DFT results

Experiment gives RbBiF6 (R-3) a volume of 16.93 Å³/atom (diffraction). DFT-r2SCAN gives RbBiF6 (space group R-3) a mean atomic volume of 16.7 Å^3/atom. DFT-PBE predicts that Ir1 Mn2 Pd1 (space group P4/mmm) has a mean atomic volume of 14.4 Å^3/atom.